LaLuO2F2 (P2/c, No. 13) was studied in PBEsol ΔSCF, scaled to measurement, where its energy of Ce³⁺'s lowest 4f-5d absorption equals 3.79 eV and its energy of Ce³⁺'s 5d-4f emission equals 3.62 eV.